DFT results

Q: What does PBEsol give for Si: the Si(001) surface with 2 Cl and 2 H added, structure 5984ec?
A: The energy relative to the starting structure is 0.03 eV.

Task: estimate the PBE result for AlGaPAs on +0%-strained Ga2PAs (cation first) (remark: positive if it keeps its carrier in the second material).
Answer: valence band discontinuity 0.278 eV and conduction band offset (CBO) -0.0705 eV

Q: What does DFT-r2SCAN give for NiMn2Ge2 (space group P-6m2)?
A: The volume per atom is 15 Å³/atom.

Q: What does DFT-PBEsol give for Fe2SmB2 (space group Fddd)?
A: The ΔEf is -0.4 eV/atom.

Task: estimate the DFT-r2SCAN result for MgBa3Sb2O9 (space group P63/mmc).
Answer: volume per atom 14 Å³/atom
As measured, it has a volume of 14.21 Å³/atom (diffraction).

Task: estimate the DFT-r2SCAN result for PbTh (space group Fm-3m).
Answer: volume per atom 34 Å³/atom
Experiment gives PbTh (I41/amd) a volume of 29.15 Å³/atom (diffraction).

Q: What does r2SCAN+rVV10 give for the ThN2H2 (100) surface (space group P21/m)?
A: The surface energy is 0.4 J m⁻².

Task: estimate the DFT-HSE06 result for TlSbO2 (space group C2/c).
Answer: calculated bandgap energy 1.8 eV

Q: What does DFT-PBE give for Sn3AuK (space group I4mm)?
A: The volume per atom is 29 Å³/atom.

Task: estimate the DFT-r2SCAN result for NbScBa2O6 (space group P4/mmm).
Answer: volume per atom 14 Å³/atom

Task: estimate the HSE06+D3 result for Be2TeSe (space group P-4m2).
Answer: calculated Eg (direct) 2.50 eV, crystal density 4.97 g/cm3 and ΔE vs. competing phases 40 meV per atom

Q: What does DFT-r2SCAN give for Mg2AlO2(BO3) (space group P2/m)?
A: The ΔEf is -2.9 eV/atom.